{"formula": "InAlO3", "sg": "No. 194", "case": "(0001) biaxial strain, ε = +1%", "xc": "PET-MAD-S 1.6 (machine-learned potential)", "volume [Å³/atom]": 11.0}
{"formula": "LaLuAl2O6", "sg": "No. 121", "case": "(001) biaxial strain, ε = +1.5%", "xc": "PET-OMat-S (machine-learned potential)", "volume [Å³/atom]": 10.8}
{"formula": "InBi", "sg": "P63/mmc", "xc": "LDA", "volume [Å³/atom]": 29.5, "experiment": "InBi (P4/nmm): volume 29.88 Å³/atom (diffraction)"}
{"formula": "Ni2AsP2O10", "sg": "No. 11", "xc": "PBE+U", "volume [Å³/atom]": 12.2}
{"formula": "HfZrO4", "sg": "No. 115", "case": "(001) biaxial strain, ε = +0.75%", "xc": "GGA-PBE", "volume [Å³/atom]": 11.4}
{"formula": "InAlN2", "sg": "P-4m2", "xc": "PET-OMAD-S+D3(BJ) (machine-learned potential)", "volume [Å³/atom]": 12.6}
{"formula": "Ca2SnO4", "sg": "No. 55", "case": "uniaxial strain ε = -1.5% along [001]", "xc": "r²SCAN", "volume [Å³/atom]": 12.9, "experiment": "unstrained Ca2SnO4 (Pbam): volume 13.02 Å³/atom (diffraction)"}
{"formula": "In2Ga3P5", "sg": "No. 160", "case": "(0001) biaxial strain, ε = -2.25%", "xc": "GGA-PBEsol", "volume [Å³/atom]": 21.5}
{"formula": "cubic Co3O4", "xc": "GGA-PBE", "remark": "doubtful", "volume [Å³/atom]": 9.3, "experiment": "volume 9.43 Å³/atom (296 K, diffraction)"}
{"formula": "WMoS2Se2", "sg": "No. 187", "case": "(0001) biaxial strain, ε = +0.5%", "xc": "PET-OMAD-S+D3(BJ) (machine-learned potential)", "volume [Å³/atom]": 17.6}
{"formula": "CdInGaO4", "sg": "No. 74", "xc": "MACE-MPA-0 (machine-learned potential)", "volume [Å³/atom]": 13.1}
{"formula": "Cd3Mn2Te5", "sg": "No. 166", "xc": "GGA-PBEsol", "remark": "not the ground state", "volume [Å³/atom]": 25.2}
{"formula": "K2PbPBr", "sg": "No. 65", "xc": "PET-OMAD-S (machine-learned potential)", "volume [Å³/atom]": 34.3}
{"formula": "Ba2S3", "sg": "No. 109", "xc": "MACE-MPA-0 (machine-learned potential)", "volume [Å³/atom]": 30.0}
{"formula": "B6Sb", "sg": "No. 166", "xc": "PET-OMAD-S (machine-learned potential)", "volume [Å³/atom]": 10.2}
{"formula": "Pb2SSe", "sg": "No. 166", "xc": "vdW-DF-cx", "volume [Å³/atom]": 27.9}
{"formula": "VNbC2", "sg": "P4/mmm", "xc": "revTPSS", "volume [Å³/atom]": 10.1}
{"formula": "Nb4Sb2O", "sg": "No. 187", "xc": "WC", "volume [Å³/atom]": 18.5}
{"formula": "TaSn2ReS8", "sg": "No. 10", "xc": "rev-vdW-DF2", "volume [Å³/atom]": 21.7}
{"formula": "BaSnCO", "sg": "P3m1", "xc": "PW91", "volume [Å³/atom]": 21.1}
{"formula": "Ta2NbVO10", "sg": "No. 6", "case": "(100) biaxial strain, ε = +1%", "xc": "GGA-PBE", "volume [Å³/atom]": 14.0}
{"formula": "FePtPd6", "sg": "No. 123", "xc": "SevenNet-l3i5 (machine-learned potential)", "volume [Å³/atom]": 15.0}
{"formula": "Nd2Mn3Sb3O14", "sg": "No. 12", "xc": "PBE+U", "volume [Å³/atom]": 12.8}
{"formula": "FeB", "sg": "Pnma", "case": "spins alternating (010) planes", "xc": "GGA-PBEsol", "volume [Å³/atom]": 7.7, "experiment": "FeB (Pnma): volume 8.23 Å³/atom (300 K, diffraction)"}
{"formula": "LiAgF2", "sg": "R-3m", "case": "-3% uniaxial strain along [1-100]", "xc": "RPBE", "volume [Å³/atom]": 13.4}
{"formula": "Al", "xc": "EAM (force field)", "volume [Å³/atom]": 16.6, "experiment": "volume 16.41 Å³/atom (diffraction)"}
{"formula": "CSi3", "sg": "No. 156", "xc": "CHGNet 0.3.0 (machine-learned potential)", "volume [Å³/atom]": 14.1}
{"formula": "rock-salt VN", "sg": "No. 225", "xc": "revPBE", "volume [Å³/atom]": 8.8, "experiment": "volume 8.79 Å³/atom (diffraction)"}
{"formula": "HoLaMn2Co8", "sg": "No. 71", "xc": "GGA-PBE", "volume [Å³/atom]": 14.7}
{"formula": "SnGe2SiO8", "sg": "No. 143", "xc": "rigid-ion Morse (force field)", "volume [Å³/atom]": 20.5}
{"formula": "MgMn2S4", "sg": "No. 227", "xc": "PET-OMat-S (machine-learned potential)", "volume [Å³/atom]": 19.5}
{"formula": "ScSbSe2Te", "sg": "R3m", "case": "+2.25% uniaxial strain along [1-100]", "xc": "r2SCAN+rVV10", "volume [Å³/atom]": 27.6}